Calculated properties

[DFT-r2SCAN] GaAlNAs (P3m1) (remark: without LO-TO splitting): highest optical phonon frequency at Γ = 676 1/cm
[PET-OMat-S (machine-learned potential)] NiCuSn₃ (P3m1) (remark: without LO-TO splitting): highest optical phonon frequency at Γ = 173 1/cm
[DFT (LDA)] rock-salt zirconium monosulfide (remark: without LO-TO splitting): highest optical phonon frequency at Γ = 271 1/cm
[MACE-MPA-0 (machine-learned potential)] Sr₃ZrSn₂O₉ (Pmm2) (remark: without LO-TO splitting): highest optical phonon frequency at Γ = 734 1/cm
[PET-OMat-S+D3(BJ) (machine-learned potential)] B20 cobalt monosilicide (P2₁3) (remark: without LO-TO splitting): highest optical phonon frequency at Γ = 453 1/cm; vs lab value: highest zone-centre phonon 423.4 cm⁻¹ (B20 cubic, single crystal, 40 K, inelastic neutron scattering)
[DFT-r2SCAN] YSc2N3 (C2/m), +1% biaxial strain in the (001) plane (remark: without LO-TO splitting): highest optical phonon frequency at Γ = 614 1/cm
[GFN1-xTB (tight binding)] Co3Ni2Si10 (C2/m) (remark: without LO-TO splitting): highest optical phonon frequency at Γ = 359 1/cm
[PET-MAD-S 1.6 (machine-learned potential)] Bi2Sb2SeTe5 (Pm) (remark: without LO-TO splitting): highest optical phonon frequency at Γ = 172 1/cm
[revPBE] cubic Li3Bi (Fm-3m) (remark: without LO-TO splitting): highest optical phonon frequency at Γ = 301 1/cm
[DFT-PBE] BaNCTeCl (P2₁/m) (remark: without LO-TO splitting): highest optical phonon frequency at Γ = 2060 1/cm
[PET-MAD-S 1.6 (machine-learned potential)] InGaS₂, two-dimensional structure (remark: without LO-TO splitting): highest optical phonon frequency at Γ = 332 1/cm
[PBE+D3(BJ)] Y₂Te₂S (R3̄m) (remark: without LO-TO splitting): highest optical phonon frequency at Γ = 240 1/cm